crystal & space group & system & method & remark & result & expt. \\
\hline
CuAlO$_2$ with Mg impurities at 10^19.3 cm⁻³, obtained under growth conditions of T = 700 °C, anion share 1 and Cu share 0 & - & - & VASP (PBEsol) & a lower limit & log10 dopant solubility [cm^-3] 21.50 & - \\
ScIrSb & F-43m & (111) surface & RPBE & - & RPBE E$_{ad}$(OH) -1.33 eV & - \\
tetragonal LiBaPd & P4/nmm, no. 129 & - & r2SCAN & - & net magnetic moment μ 0.00 Bohr magnetons per atom & - \\
tetragonal NbSiSb (001) & P4/nmm, no. 129 & - & r2SCAN & - & activation barrier E$_a$ for dissociative adsorption of H$_2$(g) calculated with the r2SCAN functional 1.16 eV; transition-state (TS) energy for H$_2$ splitting at the r2SCAN level 1.16 eV; E$_{FS}$(H$_2$ dissociation, adjacent fragments, r²SCAN) 0.34 eV & - \\
tetragonal Zr$_2$Ir$_6$Pt$_7$Al$_5$ (001) & P4/mmm, no. 123 & - & r2SCAN & - & γ$_{surf}$ 2.10 J/m2 & - \\
tetragonal AcAlN$_2$ & I$\bar{4}$2d, no. 122 & - & r2SCAN+rVV10 & - & formation enthalpy -1.37 eV/atom & - \\
CaZnSi & P63/mmc & (10-12) surface & r2SCAN & - & γ$_{surf}$ 1.06 J/m2 & - \\
Pt-terminated Pt/Rh bilayer on Pd(111) at an imposed strain ε = +1.5% & - & - & RPBE with the computational hydrogen electrode & - & oxygen reduction reaction (ORR) overpotential 0.584 V & - \\
cubic AcAlO$_3$ & Pm$\bar{3}$m, no. 221 & - & G0W0@r2SCAN & - & minimum direct gap from r²SCAN-based G₀W₀ 6.24 eV; difference between the direct and fundamental band gaps (G0W0 from r2SCAN) 0.00 eV & - \\
InP: InP with 1 Mg, 1 P and 1 Zn added, and 2 In removed, in charge state −1, structure e94a65 & - & - & our DFT code (PBEsol) & - & E$_{rel}$ (start = 0) -1.65 eV & - \\
HfO2: monoclinic HfO2 with 2 F and 1 N added, and 2 O removed, in charge state −1, structure 0c27d1 & - & - & our DFT code (PBEsol) & - & E$_{rel}$ (start = 0) -1.02 eV & - \\
ThCr2Si2-type TbIr2Si2 & - & - & r2SCAN & - & formation enthalpy -1.19 eV/atom & - \\
tetragonal Zr$_2$Ir (310) & I4/mcm, no. 140 & - & PBE & - & γ$_{surf}$ 1.80 J/m2 & - \\
rhombohedral lanthanum oxyfluoride & R$\bar{3}$m, no. 166 & - & r2SCAN & - & formation enthalpy -4.17 eV/atom & formation enthalpy = -1211 kJ/mol, or -4.184 eV/atom (powder, 298 K, oxide melt drop solution calorimetry) \\
Pd/Rh/Ir(111) at −0.9% strain & - & - & VASP (RPBE) & - & centre of gravity of the d band -1.96 eV; lowest energy of exchange with the subsurface layer 0.49 eV; offset of OH above the linear scaling relation 0.10 eV; oxygen reduction reaction (ORR) overpotential 0.621 V & - \\
orthorhombic Li$_4$IrRe$_3$O$_8$F$_{16}$ & Pmm2, no. 25 & - & HSE06 & - & calculated band gap 2.53 eV & - \\
SiO2: α-quartz with 1 N and 3 O added, in charge state −1, structure 949cbf & - & - & our DFT code (PBEsol) & - & E$_{rel}$ (start = 0) -6.68 eV & - \\
tetragonal TiPt$_2$Al$_7$ & I4/mmm, no. 139 & - & r2SCAN & - & volume per atom 16.6 Å^3/atom & - \\
solute Tl in host Cu (T = 450 °C, −0.5 GPa applied) & - & - & PBEsol & positive pressure is hydrostatic tension & impurity–vacancy exchange barrier 0.296 eV; relaxation volume of the impurity atom 11.5 Å3; attempt frequency ν$_0$ 2.31 THz & - \\
orthorhombic ReOsAl$_3$Si & Amm2, no. 38 & hydrogen at an interstitial site (H$_\text{i}$) & r2SCAN & - & single-atom hydrogen binding energy in the host -1.56 eV; volume change on inserting one H atom 3.5 Å3; difference in total cell magnetic moment (with minus without one interstitial H atom) 0.00 μB & - \\
beta-lead fluoride & - & - & HSE06 & - & calculated minimum direct band gap 5.86 eV & band gap = 5.0 eV (CaF2 type, approximate) \\
tetragonal SmOsIrP$_2$ & P4/nmm, no. 129 & - & r2SCAN & - & formation enthalpy -0.94 eV/atom & - \\
rhombohedral Li$_2$Er$_8$H$_8$S$_9$ & R$\bar{3}$m, no. 166 & - & r2SCAN & - & area-averaged γ of the equilibrium crystal shape (ECS) 0.63 J/m2; fractional area of the dominant set of symmetry-equivalent faces on the Wulff polyhedron 59 %; flatness of the equilibrium crystal shape 2.66; elongation ratio of the Wulff shape 1; equilibrium morphology sphericity 0.74; energy of formation for a particle 5 nanometres in size -1.654 eV/atom & - \\
orthorhombic RaNiSi & Cmce, no. 64 & - & r2SCAN & - & net magnetic moment μ 0.00 Bohr magnetons per atom & - \\
hexagonal Ba$_3$AuH$_5$ & P6$_3$/mmc, no. 194 & - & r2SCAN & - & net magnetic moment μ 0.00 Bohr magnetons per atom & - \\
cubic Pb$_3$Bi (110) & Pm$\bar{3}$m, no. 221 & - & r2SCAN+rVV10 & - & γ$_{surf}$ 0.47 J/m2 & - \\
Σ3(112) Fe boundary containing Hf solute & - & - & VASP (PBEsol) & - & average segregation energy -0.381 eV per solute; segregation energy E$_{seg}$ of the most weakly bound solute atom -0.381 eV; grain boundary expansion 0.889 Å & - \\
tetragonal Rb$_2$SrCl$_4$ & I$\bar{4}$2d, no. 122 & chlorine vacancy (V$_\text{Cl}$) & the study of a defect in DD-RSH-CAM (on r2SCAN's structures) & - & DD-RSH-CAM depth of the anion-vacancy donor level below the CBM 1.49 eV; defect acceptor ionization energy E$_A$ − E$_V$ from DD-RSH-CAM 7.56 eV; min(E$_T$ − E$_V$, E$_C$ − E$_T$) for the deepest defect level in DD-RSH-CAM 1.49 eV & - \\
orthorhombic YAgSe$_2$ & P2$_1$2$_1$2$_1$, no. 19 & - & r2SCAN & - & formation enthalpy -1.43 eV/atom & - \\
cubic LaLuCu$_2$ & Fm$\bar{3}$m, no. 225 & - & a learned potential, which relaxed it where DFT didn't & - & equilibrium volume predicted by a machine-learned interatomic potential 21.79 Å^3/atom; ML-potential formation energy at its own relaxed geometry -0.154 eV/atom; ML-potential energy above competing phases at the potential's own optimised structure 48 meV per atom & - \\
tetragonal tin dichloride difluoride & I4/mmm, no. 139 & - & r2SCAN+rVV10 & - & volume per atom 23.6 Å^3/atom & - \\
orthorhombic Li$_2$MgCl$_4$ & Cmmm, no. 65 & - & TASK & - & calculated direct–fundamental bandgap difference (TASK) 0.00 eV & - \\